Simulation summary

## Fe₆GaSb [P6̄m2], ferromagnetically ordered
PBEsol results
density of states within about 0.2 eV of the Fermi energy: 0.708 states/eV per atom
spin polarization around the Fermi energy: -14.91 %
highest spin moment of any atom: 2.300 μB

## Ta₂WS₆ [Cm], (001)-plane biaxial strain: -2%
PBE+D3(BJ) results
cell volume per atom: 17.5 A^3/atom

## GaB₅N₄P₂ [Cm], at 0.5 GPa
LDA results
cell volume per atom: 12.0 A^3/atom

## SnSi₅Ge₆ [P4̄m2], under +2.25% shear between [110] and [001]
PBE results
E(ε) − E(0): 2.157 meV/atom
τ: 1.324 GPa

## cubic Na3PSe4 [I-43m]
r²SCAN results
cell volume per atom: 24.4 A^3/atom

## cubic strontium titanium oxide, (001)-plane biaxial strain: +0.8%
PET-OMat-S (machine-learned potential) results
E(ε) − E(0): 1.646 meV/atom
average in-plane normal stress (+ tensile, − compressive): 2.657 GPa

## YPt₂Si₂ [I4/mmm]
PBEsol results
ΔE_f: -1.09 eV per atom

## MoNi₂Al [Fm3̄m]
LDA results
cell volume per atom: 12.1 A^3/atom

## 4H-germanium [P6₃/mmc], (0001)-plane biaxial strain: -1.2%
GFN1-xTB (tight binding) results
computed energy band gap: 0.00 eV

## manganese thiophosphate [C2/m], ε_[010] = -0.75%, uniaxial
LDA results
magnetic moment per atom: 0.00 Bohr magnetons per atom

## Hf2P3I3 [Pm]
rev-vdW-DF2 results
computed energy band gap: 0.27 eV

## Cs4P3Br3 [Cm]
PBE results
crystallographic density D_x: 2.710 g/cm^3
mean distance to the closest neighbouring atom: 3.041 angstrom
lattice parameter a: 12.29 angstrom
unit-cell parameter b: 8.734 angstrom
lattice parameter c: 10.41 angstrom
β angle of the conventional unit cell: 108.6 °

## antifluorite Li2Te [Fm-3m]
PBE results
cell volume per atom: 23.1 A^3/atom
experiment: volume 22.93 Å³/atom (diffraction)

## BaCaTi₂O₆ [Amm2]
PET-OMat-S+D3(BJ) (machine-learned potential) results
cell volume per atom: 12.8 A^3/atom

## LiNaIn₂Se₄ [I4̄]
PBEsol results
electron effective mass m*: 0.21 m_e

## thiospinel CuIr₂S₄
PET-OMAD-S (machine-learned potential) results
cell volume per atom: 16.7 A^3/atom
experiment: volume 17.05 Å³/atom (295 K, diffraction)

## MnCo8Ni [P3m1]
PET-OMat-S (machine-learned potential) results
bulk modulus: 132 GPa

## Ag6InSn [P4/mmm], +2% uniaxial strain along [001]
PBEsol results
mean transverse strain ε_trans: -0.872 %

## Tl₃SbTe₃ [R3m]
PW91 results
computed energy band gap: 0.57 eV

## NaGaSeTe [P4mm]
optB86b-vdW results
remark: doubtful
density of states within about 0.2 eV of the Fermi energy: 0.397 states/eV per atom

## LiMnF₄ [I4₁/amd]
PBE results
remark: not the ground state
crystallographic density D_x: 3.246 g/cm^3
mean distance to the closest neighbouring atom: 1.872 angstrom
lattice parameter a: 6.299 angstrom
lattice parameter c: 7.111 angstrom
average nearest-neighbor distance at the 4-coordinate Mn site: 1.862 angstrom

## LaScSi₂O₇ [C2]
MACE-MPA-0+D3(BJ) (machine-learned potential) results
bulk modulus: 136 GPa

## Ge2Si4C [Cm], -1% biaxial strain in the (010) plane
GFN1-xTB (tight binding) results
density of states within about 0.4 eV of the Fermi energy: 0.099 states/eV per atom

## ScSn₃Si₄ [Pm3̄m]
PBE results
ΔE_f: 0.23 eV per atom

## Sn₂SiGeS₈ [Imm2]
MACE-MPA-0 (machine-learned potential) results
remark: without LO-TO splitting
ω_max(Γ): 361 cm^-1

## TiMoH [Cm]
LDA results
density of states within about 0.2 eV of the Fermi energy: 0.657 states/eV per atom
mean Fermi velocity ⟨v_F⟩: 4.163 10⁵ m/s

## PbHgSe₂, 2D slab
PET-MAD-S 1.6 (machine-learned potential) results
remark: without LO-TO splitting
ω_max(Γ): 175 cm^-1

## Ga2Al2SbPAs2 [Ama2]
TPSS results
remark: doubtful: it includes the strain energy of another functional's geometry
ΔE relative to the Fmm2 configuration: 12.12 meV/atom

## Li₂PdAl [F4̄3m]
r2SCAN+rVV10 results
N(E_F): 0.351 states/eV per atom
mean Fermi velocity ⟨v_F⟩: 8.935 10⁵ m/s

## HfSnTe₄ [P3m1]
r²SCAN results
remark: doubtful: it includes the strain energy of another functional's geometry
ΔE_f: -0.55 eV per atom

## hcp La [P63/mmc]
PET-OMat-S (machine-learned potential) results
cell volume per atom: 37.6 A^3/atom
experiment: La (Fm-3m): volume 37.13 Å³/atom (diffraction)

## W7Mo [P-4m2]
PBEsol results
computed energy band gap: 0.00 eV